We ran DFT-HSE06 on YAgSeS [P3m1] (superlattice period 2 + 2) and found that its calculated band gap is 2.82 eV. We ran PET-OMat-S (machine-learned potential) on double perovskite Ca3WO6 (+2.4% equibiaxial strain in (100), other strain components zero) and found that its energy relative to the unstrained cell is 12.69 meV/atom and its mean in-plane stress, positive in tension is 5.978 GPa. When TaNbGe [Fmmm] (+2% uniaxial strain along [001], other dimensions held) is calculated with DFT-r2SCAN, the density of states within about 0.2 eV of the Fermi level is 0.635 states/eV per atom, the energy relative to the unstrained cell is 7.002 meV/atom and the uniaxial stress, positive in tension is 6.481 GPa. We ran DFT-HSE06 on RbLaPbF6 (rubidium lanthanum lead fluoride) [P3] and found that its formation energy is -3.39 eV/atom. We ran DFT-PBEsol on CdZn3Te4 (cadmium zinc telluride) [Pmm2] and found that its highest zone-centre vibration of the computed cell is 186.3 cm⁻¹. We ran BEEF-vdW on the Cr-Ni-Au-Pd compound Cr2NiAu3Pd2 [Fmmm] and found that its magnetic moment is 0.96 μB/atom. When Co2B (cobalt boride) [I4/mcm] (at a pressure of 8 GPa) is calculated with DFT-HSE06, the density of states within about 0.2 eV of the Fermi level is 0.185 states/eV per atom, the spin polarisation near the Fermi level is -21.55 % and the largest spin moment on one atom is 1.635 μB. When Co2B (I4/mcm) at ambient pressure is measured, the ordered moment is 0.81 μB (single crystal, for Co, magnetometry). We ran HLE17 on Ba2MgS2Br2 [I4/mmm] and found that its hole mass (harmonic mean over directions) is 0.963 m_e. When half-Heusler LiInGe is calculated with DFT (LDA), the volume is 19.9 Å³/atom. We ran DFT-PBEsol on CsGaSbH [P3m1] (remark: without LO-TO splitting) and found that its highest zone-center phonon is 1584 cm-1. When the Ag-In-Sn compound AgIn2Sn2 [Fmm2] is calculated with HISS, the volume is 24.5 Å³/atom. When the Ta-Ag-Pd compound TaAgPd [Ama2] is calculated with SevenNet-0 (machine-learned potential), the formation energy is -0.04 eV/atom. We ran DFT-PBEsol on BaCaCu [P4/nmm] and found that its density of states within about 0.2 eV of the Fermi level is 0.976 states/eV per atom, its shear modulus (Hill average) is 10.42 GPa, its Young's modulus (Hill average) is 26.88 GPa, its elastic constant C11 is 44.26 GPa, its elastic constant C12 is 12.39 GPa and its elastic constant C13 is 13.51 GPa. We ran DFT-PBEsol on Pt3Cu2Ge (platinum copper germanide) [Cmmm] and found that its density is 15.85 g/cm³, its mean distance to the nearest neighbour is 2.609 Å, its lattice constant a is 3.970 Å, its lattice constant b is 11.73 Å, its lattice constant c is 3.531 Å and its mean distance from the Pt site to its 12 nearest neighbours is 2.693 Å. When the Ca-Mg-La compound CaMg6La [P-6m2] is calculated with DFT-HSE06, the density of states within about 0.2 eV of the Fermi level is 0.719 states/eV per atom. We ran DFT-PBEsol on Ca4As2HBr [R-3m] (fixed Sr4As2HBr cell) and found that its lowest optical phonon at the zone centre (negative if imaginary) is -260.0 cm⁻¹, its mean electronic relative permittivity is 6.253, its long-wavelength refractive index (mean over directions) is 2.501 and its birefringence (extraordinary less ordinary index) is -0.153.